DFT results

Calculations on wurtzite CdSe (P = 1 GPa) with DFT (r2SCAN) yield a calculated band gap of 1.13 eV. In the lab, CdSe (hexagonal, P63mc) at ambient pressure shows a band gap of 1.7 eV.
With hybrid DFT (HSE06), we obtain for rhombohedral AlCo2La [No. 166] (remark: without LO-TO splitting) a highest zone-center phonon of 340 cm⁻¹.
Calculations on rhombohedral PbSe [No. 160] with optB86b-vdW yield a calculated smallest direct gap of 1.659 eV. In experiments on PbSe (rocksalt, Fm-3m), the smallest direct gap is 0.29 eV (300 K).
Calculations on tetragonal Bi2MgSrCs2 [No. 115] with SevenNet-l3i5 (machine-learned potential) yield a formation energy of -0.58 eV per atom.
Calculations on tetragonal SnPd5P [No. 123] with rMS-RPBEl yield a density of states within about 0.2 eV of the Fermi level of 0.435 states/eV per atom.
With hybrid DFT (HSE06), we obtain for tetragonal Al2Pt4TiSc [No. 123] (using the ScTiNi4Al2 cell parameters) (remark: without LO-TO splitting) a highest zone-center phonon of 419 cm⁻¹.
Calculations on cubic Cu4CdCa [No. 216] with DFT (PBEsol) yield a density of states within about 0.2 eV of the Fermi level of 0.589 states/eV per atom, a shear modulus (Hill average) of 39.35 GPa, a Young's modulus (Hill average) of 104.1 GPa, an elastic constant C11 of 142.2 GPa, an elastic constant C12 of 75.90 GPa and an elastic constant C44 of 44.10 GPa.
With DFT (r2SCAN), we obtain for trigonal GaB2P2Sb [No. 156] a lowest optical phonon at the zone centre (negative if imaginary) of 90.21 cm⁻¹, a mean lattice thermal conductivity at 300 K of 60.90 W/(m K), a lattice thermal conductivity across the c axis at 300 K of 65.98 W/(m K), a lattice thermal conductivity along the c axis at 300 K of 50.73 W/(m K) and a mean lattice thermal conductivity at 300 K with a single isotope of each element of 67.34 W/(m K).
Calculations on hexagonal Ti3AsN2 [No. 194] with DFT (LDA) yield a density of states within about 0.4 eV of the Fermi level of 0.522 states/eV per atom.
With MACE-MPA-0 (machine-learned potential), we obtain for NiAs-type SnIr [No. 194] ((11-20) biaxial strain, ε = +1.5%) a volume of 20.1 Å³ per atom. Measurements on unstrained SnIr (P63/mmc) find a volume of 19.05 Å³/atom (diffraction).
Calculations on orthorhombic GaV5 [No. 65] with PET-MAD-S 1.6 (machine-learned potential) yield a lowest optical phonon at the zone centre (negative if imaginary) of 127.7 cm⁻¹.
With WC, we obtain for triclinic AlInS2 [No. 2] (remark: doubtful: the gap is so narrow that the bands may be inverted) an electron effective mass of 0.19 electron masses.
With RPA@r2SCAN, we obtain for MgAgAs-type PtTiGe a formation energy of -0.87 eV per atom.
Calculations on hexagonal AlAu2Ag [No. 194] with DFT (PBEsol) yield a formation energy of -0.20 eV per atom.
Calculations on monoclinic Nb2Mg2IBr7 [No. 8] with r2SCAN+D3(BJ) yield a mean distance from the Nb site to its 6 nearest neighbours of 2.730 Å.
With PET-MAD-S 1.6 (machine-learned potential), we obtain for hexagonal CuRu5 [No. 189] a bulk modulus of 267 GPa.
With hybrid DFT (HSE06), we obtain for Ru2AlSi2 [P-3m1] a volume of 14.1 Å³ per atom.
With DFT (r2SCAN), we obtain for KNO2 [Amm2] a formation energy of -0.98 eV per atom. In experiments on KNO2 (phase not stated), the formation enthalpy is -88.5 kcal/mol (298 K).
Calculations on SnGe3C2 [Cm] (at 8 GPa) with DFT (PBEsol) yield a volume of 15.2 Å³ per atom.
With DFT (LDA), we obtain for hexagonal GaPdSc [No. 187] a formation energy of -0.86 eV per atom.
Calculations on rhombohedral Ga4ZnAs4S [No. 160] with GAM yield a volume of 24.1 Å³ per atom.
With r2SCAN+D3(BJ), we obtain for monoclinic InSbTeSSe [No. 6] a calculated band gap of 0.68 eV.
Calculations on LaPt2ZnAg [F222] with r2SCAN+D3(BJ) yield a density of states within about 0.4 eV of the Fermi level of 0.396 states/eV per atom and an energy of mixing from LaPt2Zn2 and LaPt2Ag2 in the I4/mmm structure of 33.01 meV/atom.
Calculations on tetragonal SnZn2SrGe [No. 107] with hybrid DFT (HSE06) yield a formation energy of -0.35 eV per atom.